Ni2In-type CaH2 (space group P63/mmc), started as Cmcm / TPSS / volume: 10.9 Å³ per atom [experiment: CaH2 (Pnma): volume 12.23 Å³/atom (293 K, diffraction)]
KNaMg2Si4O10F2 (space group C2/m), -1.5% uniaxial strain along [100] / DFT-PBEsol / volume: 12.1 Å³ per atom [experiment: unstrained KNaMg2Si4O10F2 (C2/m): volume 12.02 Å³/atom (diffraction)]
Nb2TaC3 (space group P-62c) / TM / volume: 12.0 Å³ per atom
Ag3CuNb8 (space group I4mm) / DFT-PBEsol / volume: 16.9 Å³ per atom
CuCrSe4 (space group P2/m) / GAM / volume: 23.6 Å³ per atom
Pb3GeSn2 (space group P3m1) / PET-OMAD-S (machine-learned potential) / volume: 35.9 Å³ per atom
ordered Mg0.5Hg0.5S (space group I-42d) / DFT-r2SCAN / volume: 24.2 Å³ per atom
ordered V2Si0.5Sn0.5C (space group P-6m2) / r2SCAN+SOC / volume: 12.3 Å³ per atom
InZn6Mg (space group P-6m2) / PET-OMAD-S (machine-learned potential) / volume: 16.3 Å³ per atom
ordered GaAs0.5P0.25Sb0.25 (space group I-4) / AM05 / volume: 23.5 Å³ per atom
GaAl3AsSb3 (space group R3m), -1.5% uniaxial strain along [1-100] / DFT-PBEsol / volume: 27.2 Å³ per atom
ordered Cd0.8Hg0.2Te (space group Imm2) / Stillinger-Weber (force field) / volume: 33.9 Å³ per atom
ordered Ta0.5Nb0.5SiAs (space group P4mm) / DFT-HSE06 / volume: 15.9 Å³ per atom
Si2CGe (space group P-4m2), 5 GPa / r2SCAN+D3(BJ)-ATM / volume: 14.4 Å³ per atom
ordered Ga0.8Al0.2Sb0.6As0.4 (space group Imm2) / SevenNet-0 (machine-learned potential) / volume: 27.4 Å³ per atom
BaZrS3 (space group Cmmm) / DFT-r2SCAN / volume: 25.6 Å³ per atom
cubic antiperovskite SnCa3O, (111)-plane biaxial strain: +1.5% / DFT-r2SCAN / volume: 22.9 Å³ per atom [experiment: unstrained SnCa3O (Pm-3m): volume 22.59 Å³/atom (diffraction)]
Li2TeIBr5 (space group Cm), uniaxially strained by +1% along [100] / r2SCAN+D3(BJ) / volume: 29.1 Å³ per atom
Au2Sr (space group Fd-3m) / DFT-r2SCAN / volume: 23.0 Å³ per atom [experiment: Au2Sr (Imma): volume 24.15 Å³/atom (diffraction)]
HgIn4P4Se (space group R3m) / DFT-r2SCAN / volume: 26.4 Å³ per atom
rutile-type ruthenium(IV) oxide, (110)-plane biaxial strain: +3% / DFT-r2SCAN / volume: 10.9 Å³ per atom [experiment: unstrained RuO2 (P42/mnm): volume 10.45 Å³/atom (diffraction)]
CuSn3O4 (space group Amm2) / DFT (LDA) / volume: 16.4 Å³ per atom
HgCd2O3 (space group R-3m) / DFT-PBEsol / volume: 14.9 Å³ per atom
Rh5Nb (space group Cmmm), (001)-plane biaxial strain: +2.4% / PET-OMAD-S (machine-learned potential) / volume: 14.4 Å³ per atom